Simulation summary

rev-vdW-DF2 predicts that PbSrAsBr in R3m has a shear modulus (Hill average) of 15.13 GPa, a Young's modulus (Hill average) of 38.17 GPa, an elastic constant C11 of 58.84 GPa, an elastic constant C12 of 16.54 GPa and an elastic constant C13 of 17.00 GPa.
r2SCAN meta-GGA gives rutile SnO2 in P42/mnm a shear modulus (Hill average) of 98.84 GPa, a Young's modulus (Hill average) of 255.9 GPa, an energy relative to the Pbca structure of -63.23 meV/atom, a Poisson's ratio (Hill average) of 0.295, a longitudinal speed of sound in a polycrystal of 7.031 km/s and a transverse speed of sound in a polycrystal of 3.793 km/s. In the lab, SnO2 (P42/mnm) shows a shear modulus of 101.7 GPa, a Young's modulus of 263 GPa (298 K), a Poisson's ratio of 0.29 (single crystal, Voigt-Reuss-Hill average of ultrasonic elastic constants), a longitudinal speed of sound of 6.91 km/s (polycrystal, ultrasonic) and a transverse speed of sound of 3.75 km/s (polycrystal, ultrasonic).
PET-MAD-S 1.6+D3(BJ) (machine-learned potential) gives CdHg3S4 in R3m a shear modulus (Hill average) of 10.94 GPa, a Young's modulus (Hill average) of 30.89 GPa, an elastic constant C11 of 78.49 GPa, an elastic constant C12 of 51.30 GPa, an elastic constant C13 of 45.32 GPa and an elastic constant C33 of 82.19 GPa.
MACE-MPA-0 (machine-learned potential) predicts that Mn2CuSnS4 in I-42m has a shear modulus (Hill average) of 10.19 GPa, a Young's modulus (Hill average) of 28.55 GPa, a Poisson's ratio (Hill average) of 0.401, a longitudinal speed of sound in a polycrystal of 3.961 km/s, a transverse speed of sound in a polycrystal of 1.609 km/s and an elastic Debye temperature of 193.1 K.
PET-OMat-S (machine-learned potential) gives Cs2WI6 in Fm-3m a shear modulus (Hill average) of 1.68 GPa, a Young's modulus (Hill average) of 4.58 GPa, an elastic constant C11 of 6.23 GPa, an elastic constant C12 of 5.00 GPa, an elastic constant C44 of 3.21 GPa and a Poisson's ratio (Hill average) of 0.359.
EAM (force field) predicts that W2Mo5Co in Pmmm has a shear modulus (Hill average) of 117.1 GPa, a Young's modulus (Hill average) of 306.5 GPa, a Poisson's ratio (Hill average) of 0.309, a longitudinal speed of sound in a polycrystal of 5.888 km/s, a transverse speed of sound in a polycrystal of 3.095 km/s and an elastic Debye temperature of 414.2 K.
PBEsol+U gives CaNiCl6 in R-3 a shear modulus (Hill average) of 13.44 GPa, a Young's modulus (Hill average) of 36.51 GPa, an elastic constant C11 of 60.46 GPa, an elastic constant C12 of 29.32 GPa and an elastic constant C13 of 34.49 GPa.
DFT (PBEsol) gives Cs2SnCl3Br in I4mm a shear modulus (Hill average) of 7.00 GPa, a Young's modulus (Hill average) of 18.57 GPa, an elastic constant C11 of 42.38 GPa, an elastic constant C12 of 5.58 GPa and an elastic constant C13 of 8.26 GPa.